Simulation summary

Formula, Space group, Method, Remark, Result, observed
rhombohedral Fe2Ni3S2, No. 166, DFT (PBEsol), -, largest atomic moment 3.15 μB; magnetisation 0.97 T; size of the spin polarisation at Fermi level 71 %; lead of parallel spins over the best other order 24 meV per magnetic atom, -
orthorhombic SmCrC2, No. 38, r2SCAN meta-GGA, 4f moments left out, net magnetic moment 0.00 μB per atom, -
tetragonal Rb2MgMnF6, No. 123, r²SCAN+U, -, largest atomic moment 4.22 μB; magnetisation 0.00 T; lead of parallel spins over the best other order -11 meV per magnetic atom, -
K2NaMnF6, I4/mmm, constrained RPA (on PBEsol's bands without spin), -, repulsion U in the frontier d bands by constrained RPA 6.7 eV; Hund's coupling J in the frontier d bands by constrained RPA 0.51 eV; ratio U/W of the frontier d bands by constrained RPA 4.90; ratio of the cost of moving an electron between two ions to its orbitals' spread by hopping 43.69, -
Pd5Bi2, C2/m, r2SCAN meta-GGA, -, width of the middle 80% of the filled Pd d states 3.46 eV, -
tetragonal CsSrAs, No. 129, HSE06 hybrid DFT, -, calculated band gap 1.72 eV, -
monoclinic CsPbBiBr6, No. 4, r²SCAN+rVV10, -, net magnetic moment 0.00 μB per atom, -
WMnP, Pnma, r2SCAN meta-GGA, -, net magnetic moment 0.00 μB per atom, -
tetragonal LuMn2P2, No. 139, r2SCAN meta-GGA, -, largest atomic moment 2.34 μB; magnetisation 0.77 T; size of the spin polarisation at Fermi level 17 %; lead of parallel spins over the best other order 46 meV per magnetic atom, -
triclinic NaCl, No. 2, r2SCAN meta-GGA, -, volume 35.0 Å³ per atom, NaCl (Fm-3m): volume 22.19 Å³/atom (diffraction)
rhombohedral ordered Rb0.5Na0.5BF4, No. 155, HSE06 hybrid DFT, -, net magnetic moment 0.00 μB per atom, -
rhombohedral CoTcO3, No. 146, r2SCAN meta-GGA, the magnetic order is undecided, largest atomic moment 2.53 μB; magnetisation 0.00 T, -
hexagonal HfCo3Be2, No. 191, DFT (PBE), -, volume 11.3 Å³ per atom, -
hexagonal V2Pt, No. 189, DFT (PBE), -, formation energy -0.20 eV per atom, -
orthorhombic PrAgGa, No. 44, r2SCAN meta-GGA, -, density of Pr d states at the Fermi level 0.96 per eV per Pr atom, -
monoclinic FrFeMo2O8, No. 12, r²SCAN+U, -, volume 19.5 Å³ per atom, -